| crystal | symmetry | case | theory | remark | calculated bandgap [eV] | measured |
|---|---|---|---|---|---|---|
| LuO3Y | R-3 | - | r²SCAN+SOC | - | 4.64 | - |
| IrSiY2 | Amm2 | - | HSE12 | - | 0.00 | - |
| (100)-oriented CuHfPdSi2 surface | I-4m2 | t_film = 3.8 Å | HSE06 hybrid DFT | - | 0.00 | - |
| Al3As2P | C2/m | - | HSE06 hybrid DFT | - | 0.00 | - |
| MnO6Sr2Zr | Fm-3m | - | TASK | not the ground state | 1.98 | - |
| tetragonal double perovskite Ba2O6TaY | - | - | r²SCAN+D3(BJ)-ATM | - | 4.11 | Ba2O6TaY (Fm-3m): band gap 4.6 eV (powder, diffuse reflectance) |
| (010)-oriented SSn surface | P2_12_12_1 | t_film = 8.9 Å | HSE06 hybrid DFT | - | 1.65 | bulk SSn (orthorhombic (GeS-type, Pnma)): band gap 1.16 eV (single crystal, 20 K, x-polarised optical absorption) |
| (001)-oriented AuI4K surface | P2_1/c | t_film = 20.3 Å | HISS | - | 1.53 | - |
| (010)-oriented IrNb8 surface | Fmmm | t_film = 9.7 Å | HSEsol | - | 0.00 | - |
| Hg3STe2 | Imm2 | (100) surface, 11.2 Å film | r2SCAN meta-GGA | - | 0.70 | - |
| Al4CoGe2Sc2 | I4/mmm | - | HISS | - | 0.00 | - |
| BaZnAl3 | - | (100) film, about 13 Å thick, with Cd for the outermost Zn | DFT (PBEsol) | - | 0.00 | - |
| LaMn2NSi | Cmcm | - | HSE06 hybrid DFT | not the ground state | 0.00 | - |
| (110)-oriented Ca3In4Mg surface | P4/mmm | t_film = 10.5 Å | HSEsol | - | 0.00 | - |
| Sc5GeSe5 | C2/m | (100) surface, 5.7 Å film | HSE06 hybrid DFT | - | 0.00 | - |
| ordered Sc0.25Al0.75N | P-43m | - | optB86b-vdW | - | 3.26 | - |
| TaMo3ReS10 | Cm | sheet, 1 layer | HSE06+D3(BJ) | - | 1.11 | - |
| (11-20)-oriented Ga2LaNi2Sc surface | P-3m1 | t_film = 8.5 Å | GAM | - | 0.00 | - |
| Pt5Ni | P-62m | (10-10) surface, 4.1 Å film | PBEsol+DMFT | - | 0.00 | - |
| Mg4Sn3GeN8 | P1 | - | HSE06 hybrid DFT | - | 2.70 | - |
| SrPdGa2Si | C2 | - | HSE06 hybrid DFT | - | 0.00 | - |
| (100)-oriented OSc3Sn surface | P4/mbm | t_film = 6.2 Å | HSE06 hybrid DFT | - | 0.00 | - |
| (001)-oriented In2P4Sr3 surface | Pnnm | t_film = 6.4 Å | HSE06 hybrid DFT | - | 0.61 | - |
| Co3MoW2 | Pmm2 | - | HSE06 hybrid DFT | - | 0.00 | - |